First-principles data

r2SCAN+U gives chromium vanadate (CrVO₄) (P2₁, monoclinic) a volume of 10.0 Å³ per atom. As measured, CrVO4 (Cmcm) has a volume of 11.38 Å³/atom (diffraction).

r²SCAN predicts that Li2AuSn2 (I41/amd) has a wavelength (dip in reflectance) of 590 nm and a reflectance (dip in reflectance) of 31 %.

r²SCAN predicts that Au2 Ge1 Pd8 (C2/m, monoclinic) has a formation energy of -0.18 eV per atom.

r²SCAN gives Ca1 Pd3 Zn2 (P6/mmm, hexagonal) an interband ε2 (0.5 eV) of 19, an interband ε2 (0.75 eV) of 9.1, an interband ε2 (1 eV) of 11, an interband ε2 (1.25 eV) of 30, an interband ε2 (1.5 eV) of 23 and an interband ε2 (2 eV) of 19.

r²SCAN gives Nb1 Rh4 Ti3 (Pmma, orthorhombic) an interband ε2 (0.5 eV) of 93, an interband ε2 (0.75 eV) of 67, an interband ε2 (1 eV) of 44, an interband ε2 (1.25 eV) of 28, an interband ε2 (1.5 eV) of 28 and an interband ε2 (2 eV) of 23.

r2SCAN+rVV10 predicts that C₁₂H₁₉NO₇ (P2₁, monoclinic) has a mean Bader basin volume (C) of 6.9 Å³, a mean Bader basin volume (H) of 5.9 Å³, a mean Bader basin volume (O) of 14.9 Å³ and a mean Bader basin volume (N) of 12.9 Å³.

r²SCAN gives Ga3 Li3 Pd2 (R3m, rhombohedral) an interband ε2 (3 eV) of 7.9 and an interband ε2 (5 eV) of 4.5.

r²SCAN predicts that Cu1 O8 P2 Sr1 Zn1 (P1̄, triclinic) has an elastic constant (C44) of 56.3 GPa, an elastic constant (C55) of 45.8 GPa, an elastic constant (C66) of 51.4 GPa, an elastic constant (C14) of 8.8 GPa, an elastic constant (C15) of 25.6 GPa and an elastic constant (C16) of 9.1 GPa.

r²SCAN predicts that Ba1 Ca1 In4 La2 (R3̄m, rhombohedral) has a reflectance (450 nm) of 58 %, a reflectance (550 nm) of 67 %, a reflectance (633 nm) of 66 % and a reflectance (650 nm) of 64 %.

r2SCAN+rVV10 predicts that P6 Sn1 Sr7 (Ibam, orthorhombic) has a mean Bader charge (Sr) of 1.42 e, a mean Bader charge (Sn) of 0.90 e and a mean Bader charge (P) of -1.81 e.

r2SCAN+rVV10 gives C16H13ClO3 (P-1) an energy above hull of 232 meV/atom, a cohesive energy of 5.13 eV/atom and a density of 1.50 g/cm³.

r2SCAN+rVV10 gives K2HfI2Br4 (I4/mmm) a field gradient Vzz (Br) of 11.0 ×10²¹ V/m², a field gradient's asymmetry (Br) of 0.34, a quadrupole coupling size (Br) of 81.8 MHz and a highest NQR line (Br) of 41.7 MHz.